We ran hybrid DFT (HSE06) on monoclinic C14H9CuNO5 [P2_1] and found that its sizes of the largest moments within atomic spheres (Cu) is 0.76 μB.
When orthorhombic SrCeO2I [Cmcm] is calculated with hybrid DFT (HSE06), the sizes of the largest moments within atomic spheres (Ce) is 0.92 μB.
When monoclinic K2CeYO4 [P2/m] is calculated with hybrid DFT (HSE06), the sizes of the largest moments within atomic spheres (Ce) is 0.93 μB.
When NaIn2TiI6 [P1] is calculated with hybrid DFT (HSE06), the sizes of the largest moments within atomic spheres (Ti) is 0.93 μB.
We ran hybrid DFT (HSE06) on Sr3Co2AmO8 [P1] (remark: In HSE06's run a moment on Co fell from 1.51 to 0.12 μB. In many like cases that we examined, a state that kept its moment lay lower in HSE06, so this gap may be a higher state's, and far off) and found that its sizes of the largest moments within atomic spheres (Am) is 4.63 μB, its sizes of the largest moments within atomic spheres (Co) is 3.00 μB and its sizes of the largest moments within atomic spheres (O) is 0.16 μB.
When monoclinic Ba2Mn3(SeO3)6 [P2_1/c] is calculated with hybrid DFT (HSE06), the sizes of the largest moments within atomic spheres (Mn) is 4.30 μB.
When cubic LiRa2RuO6 [Fm-3m] is calculated with hybrid DFT (HSE06), the sizes of the largest moments within atomic spheres (Ru) is 0.52 μB.
We ran hybrid DFT (HSE06) on triclinic VMoO5 [P1] and found that its sizes of the largest moments within atomic spheres (V) is 0.68 μB, its sizes of the largest moments within atomic spheres (Mo) is 0.35 μB and its sizes of the largest moments within atomic spheres (O) is 0.10 μB. Experimentally, VMoO5 (P4/n) has an ordered moment of 0.41 μB (for V, 2 K, neutron powder diffraction).
We ran hybrid DFT (HSE06) on triclinic NaCaMn3Si5O14(OH) [P-1] and found that its sizes of the largest moments within atomic spheres (Mn) is 4.29 μB.
When triclinic Cr(SeO3)F [P-1] is calculated with hybrid DFT (HSE06), the sizes of the largest moments within atomic spheres (Cr) is 2.42 μB.
We ran hybrid DFT (HSE06) on monoclinic NiMn4O8 [C2/m] and found that its sizes of the largest moments within atomic spheres (Mn) is 3.32 μB and its sizes of the largest moments within atomic spheres (Ni) is 1.68 μB.
We ran hybrid DFT (HSE06) on monoclinic CeGdCl3 [C2/m] and found that its sizes of the largest moments within atomic spheres (Gd) is 7.08 μB and its sizes of the largest moments within atomic spheres (Ce) is 1.02 μB.
When Cs2Ce3S6 [C2/m] is calculated with hybrid DFT (HSE06), the sizes of the largest moments within atomic spheres (Ce) is 0.98 μB.
When tetragonal ZnMnSnO4 [P4_122] is calculated with hybrid DFT (HSE06), the sizes of the largest moments within atomic spheres (Mn) is 4.10 μB.
We ran hybrid DFT (HSE06) on monoclinic VI2Br [C2/m] and found that its sizes of the largest moments within atomic spheres (V) is 1.91 μB.
When Mn3TiO6 [P1] is calculated with hybrid DFT (HSE06), the sizes of the largest moments within atomic spheres (Mn) is 4.11 μB.
We ran hybrid DFT (HSE06) on CsFeH3CP2O10 [P21/c] and found that its sizes of the largest moments within atomic spheres (Fe) is 4.05 μB.
When Tl2WBr6 [I4/m] is calculated with hybrid DFT (HSE06), the sizes of the largest moments within atomic spheres (W) is 1.32 μB.
We ran hybrid DFT (HSE06) on monoclinic Ag5Co2F12 [C2/m] and found that its sizes of the largest moments within atomic spheres (Co) is 3.12 μB, its sizes of the largest moments within atomic spheres (Ag) is 0.58 μB and its sizes of the largest moments within atomic spheres (F) is 0.16 μB.
We ran hybrid DFT (HSE06) on monoclinic CaMnInBr5 [C2/c] and found that its sizes of the largest moments within atomic spheres (Mn) is 4.44 μB.
We ran hybrid DFT (HSE06) on monoclinic Ti4O3F9 [C2] and found that its sizes of the largest moments within atomic spheres (Ti) is 0.34 μB and its sizes of the largest moments within atomic spheres (O) is 0.12 μB.
We ran hybrid DFT (HSE06) on CdGaCrO4 [Imma] and found that its sizes of the largest moments within atomic spheres (Cr) is 2.51 μB.
We ran hybrid DFT (HSE06) on monoclinic Co2(OH)3Cl [C2/m] and found that its sizes of the largest moments within atomic spheres (Co) is 2.65 μB.
When TaNbV2O6 [R3] is calculated with hybrid DFT (HSE06), the sizes of the largest moments within atomic spheres (V) is 2.05 μB and the sizes of the largest moments within atomic spheres (Nb) is 0.79 μB.